NaCl-type MgSe, +5.4% [110]/[001] shear strain by GW (G0W0 from PBE) -> calculated smallest direct gap 3.569 eV; vs experimental value: unstrained MgSe (zinc blende, F-43m): band gap = 4.05 eV (300 K)
BN (space group Fmm2), at 4 GPa by rev-vdW-DF2 -> calculated smallest direct gap 4.494 eV; vs experimental value: BN (hexagonal (layered), P63/mmc): smallest direct gap = 6.42 eV (film, 300 K, photocurrent excitation spectroscopy)
trigonal GaAl2As3 (space group P3m1, No. 156) by GW (G0W0 from PBE) -> calculated smallest direct gap 1.886 eV
trigonal MgCdZnS3 (space group P3m1, No. 156) by GW (G0W0 from PBE) -> calculated smallest direct gap 2.835 eV
zinc-blende BeS (space group F-43m) by WC -> calculated smallest direct gap 5.554 eV
wurtzite ZnO (space group P63mc), -1% biaxial strain in the (0001) plane by mBJ -> calculated smallest direct gap 2.599 eV; vs experimental value: unstrained ZnO (P63mc): band gap = 3.37 eV (300 K)
tetragonal Li2CaGeO4 (space group I-42m, No. 121) by HSE06@PBE -> calculated smallest direct gap 6.189 eV
tetragonal AlBN2 (space group P-4m2, No. 115) by PW91 -> calculated smallest direct gap 3.105 eV
LiNbO2 (space group P63/mmc) by HSE06@PBE -> calculated smallest direct gap 2.439 eV
rhombohedral GeC (space group R-3m, No. 166), +1% uniaxial deformation along [1-100] by GFN1-xTB (tight binding) -> calculated smallest direct gap 1.257 eV
cubic Rb2S by rSCAN -> calculated smallest direct gap 2.680 eV
GaAlSb2 (space group P-4m2) by HSE06@PBE -> calculated smallest direct gap 1.173 eV
trigonal SrMg2N2 (space group P-3m1, No. 164), [11-20] axis strained by +1.6%, remaining dimensions unchanged by r2SCAN+D4 -> calculated smallest direct gap 2.350 eV
GaBAs2 (space group P-4m2) by HSE06 hybrid DFT -> calculated smallest direct gap 1.406 eV
rhombohedral NaN3, at 6 GPa by DFT (PBEsol) -> calculated smallest direct gap 4.182 eV
alpha-MgH2 (space group P4_2/mnm, No. 136) by HSEsol -> calculated smallest direct gap 5.646 eV